KLiCrO4 in I-4, +2% biaxial strain in the (001) plane, other dimensions held; MGGAC; electron effective mass 4.90 m0
C12H14N2O2S4 in P21/c; HSE06+D3; cell parameter a 13.89 Å; cell length b 8.143 Å; unit cell dimension c 6.942 Å; mass density 1.516 g/cm3; average nearest-neighbor distance 1.222 Å; β (conventional cell) 104.8 deg [experiment: a = 13.802, b = 8.152, c = 7.032 Å (single crystal, 296 K, single-crystal X-ray diffraction, on the paper's own axes)]
Y2CBrCl in Cm, Cm order; PET-OMAD-S+D3(BJ) (machine-learned potential); G_Hill 28.28 GPa; aggregate Young's modulus Y (VRH) 70.57 GPa; ω_max(Γ) of the simulation cell 514.6 cm^-1; configurational energy (P1 ordering taken as zero) -0.004 meV/atom; ν_VRH 0.248
distrontium stannate in #70; PBEsol; median optical transition energy 8.139 eV
LuZrFeGe2 in #12, at the lattice parameters of ScZrFeGe2; rev-vdW-DF2; electronic density of states near the Fermi level (within about 0.2 eV) 0.678 states/eV per atom
SrNi2P2 in #139; PBEsol; volume 16.0 Å³/atom
Pb7Se3Te4 in #160; r2SCAN; ΔH_f -0.58 eV per atom
Hf4Co in #72; PBEsol; electronic density of states near the Fermi level (within about 0.2 eV) 1.134 states/eV per atom
OsO2F4 in P61, +1% biaxial strain in the (0001) plane; rVV10; strain energy 0.329 meV/atom; avg. in-plane stress (+ = tension) 0.385 GPa
HfPd6Ag in #65, Cmmm configuration; PBEsol (remark: doubtful: it relaxed to a cell whose proportions differ from the given one's by over 8%); electronic density of states near the Fermi level (within about 0.4 eV) 0.830 states/eV per atom; configurational energy (P4/mmm ordering taken as zero) 23.21 meV/atom
SrSnN2O8 in #12; r2SCAN; volume 11.7 Å³/atom
Hg8SSe7 in P3m1; AM05 (remark: doubtful: it includes the strain energy of another functional's geometry); ΔH_f -0.27 eV per atom
PbS2 in P4/nmm, on the lattice of NpS2; AM05; electronic density of states near the Fermi level (within about 0.2 eV) 0.525 states/eV per atom
Ba2CoAgN2 in #47; HSE06; volume 20.8 Å³/atom
MgZrCu in #129; HSE06; c33 101.9 GPa; c44 60.15 GPa; ν_VRH 0.216; longitudinal wave velocity of the polycrystalline aggregate 5.038 km s⁻¹; aggregate shear-wave velocity V_S 3.033 km s⁻¹; θ_D^el 374.5 K
Ag5Si in Amm2, +2% uniaxial strain along [100]; r2SCAN; maximum first-shell bond length around silicon 2.909 Å; avg. transverse strain ε_T -0.694 %
Hf2CAs in #194; r2SCAN; ΔH_f -1.13 eV per atom
Sn2Si5C6Ge in #160, pressure: 7.5 GPa; GFN1-xTB (tight binding); volume 12.5 Å³/atom
VMo2Si3C6 in #156; HSE06; electronic density of states near the Fermi level (within about 0.4 eV) 0.200 states/eV per atom
Ru3Ni2Cu in #99; PET-OMat-S (machine-learned potential); volume 12.6 Å³/atom
Ba3NbFe2S9 in P-3m1; PET-OMat-S (machine-learned potential); min. optical phonon freq. at Γ (imag. as negative) -120.3 cm^-1
HfPd in #129, (110) in-plane biaxial strain of -3%; PET-OMat-S (machine-learned potential); strain energy 28.21 meV/atom; avg. in-plane stress (+ = tension) -8.731 GPa
SnSiO4 in #149, (0001) in-plane biaxial strain of +3%; PBEsol; volume 20.4 Å³/atom
C2H14F4O5SZr in P-1; SevenNet-0+D3(BJ) (machine-learned potential); volume 9.5 Å³/atom [experiment: volume = 9.93 Å³/atom (293 K, diffraction)]
Tl5CuO2Te in #123; PBEsol; ΔH_f -0.31 eV per atom
Mg5HgSTe5 in #25; r2SCAN; ΔH_f -0.98 eV per atom
NiCu3Al in I4mm; PBEsol (remark: without LO-TO splitting); ω_max(Γ) 305 cm^-1
Hf2CoIn in #123, ferromagnetic configuration; HSE06; computed energy gap 0.00 eV
CaHgAs in #12; r2SCAN; electron effective mass 0.18 m0
CeCo3B2 in P6/mmm, +3% biaxial strain in the (0001) plane; PET-OMat-S (machine-learned potential); volume 11.3 Å³/atom [experiment: unstrained CeCo3B2 (P6/mmm): volume = 11.23 Å³/atom (diffraction)]
InGa3Al2As2Sb4 in #1, P1 site ordering, fraction of unlike pairs = 43%; PBEsol; computed energy gap 0.16 eV
Ta12Os3Ru in #139; r2SCAN; volume 16.9 Å³/atom